Calculated properties

Within DFT (PBEsol), Al₃PAs₂ (I-4m2) is found to have a volume of 22 Å³/atom.

Mo₃S₅Te (Cm) was studied in BEEF-vdW, where its formation energy equals -0.8 eV/atom.

Within HSE06 hybrid DFT, PdPbF₆ (palladium lead fluoride) (R-3) (-2% biaxial strain in the (0001) plane) (remark: doubtful: it relaxed to a cell whose proportions differ from the given one's by over 8%) is found to have a volume of 18 Å³/atom.

Within DFT (PBEsol), MnZn₃O₄ (manganese zinc oxide) (P-43m) is found to have a volume of 12 Å³/atom.

Within DFT (PBEsol), MgZr2Zn (P4mm) is found to have a bulk modulus of 77 GPa.

Within DFT-LDA, MoRu₃Ge₂ (molybdenum ruthenium germanide) (P4/mmm) is found to have a bulk modulus of 283 GPa.

Bi2OSe2 (C2/m) was studied in rVV10, where its lowest optical phonon at the zone centre (negative if imaginary) equals 35.10 cm⁻¹.

Ga₂TeS (P6₃mc) (+2.4% biaxial strain in the (0001) plane, other dimensions held) was studied in HSE06+D3, where its calculated band gap equals 1.4 eV.

L21 TaFe₂Ga was studied in DFT (PBEsol), where its volume equals 12 Å³/atom.

Within vdW-DF-C09, Zr₂HfN₃ (zirconium hafnium nitride) (Immm) is found to have a density of states within about 0.2 eV of the Fermi level of 0.314 states/eV per atom.

Gd₃TiO (gadolinium titanium oxide) (P-4m2) (on the lattice of Gd3ZrO) was studied in PBEsol+DMFT, where its largest lasting moment of a d shell in the paramagnet equals 0.657 μB, its largest instantaneous moment of a d shell equals 1.770 μB and its mass enhancement of the quasiparticles equals 1.324.

Within r2SCAN meta-GGA, Co₄HfNbSi₄ (cobalt hafnium niobium silicide) (Cmmm) (on the lattice of Co4HfZrSi4) is found to have a resistivity at 300 K of 20 μΩ cm.

the Sc-Ru-Cu compound Sc₃Ru₂Cu (P4/mmm) was studied in DFT (PBEsol), where its lowest optical phonon at the zone centre (negative if imaginary) equals 95.98 cm⁻¹, its resistivity from phonons at 300 K (in the basal plane) equals 10.91 μΩ cm, its resistivity from phonons at 300 K (along c) equals 7.953 μΩ cm, its electron-phonon coupling constant λ equals 0.217 and its electrons' mean free path at 300 K equals 13.47 nm.

Within DFT (PBEsol), lithium indium disulfide (LiInS₂) (R3m) is found to have a hole mass (harmonic mean over directions) of 0.695 m_e, a shear modulus (Hill average) of 14.87 GPa, a Young's modulus (Hill average) of 39.28 GPa, an elastic constant C11 of 73.55 GPa and an elastic constant C12 of 33.95 GPa.

Within HSE06 hybrid DFT, Ta2MoC2Si (I4mm) is found to have a density of states within about 0.2 eV of the Fermi level of 0.379 states/eV per atom.

Within r²SCAN+D3(BJ), 2H-WS2 (P63/mmc) (-0.75% biaxial strain in the (0001) plane) is found to have a volume of 18 Å³/atom. In the lab, unstrained WS2 (P63/mmc) shows a volume of 17.68 Å³/atom (diffraction).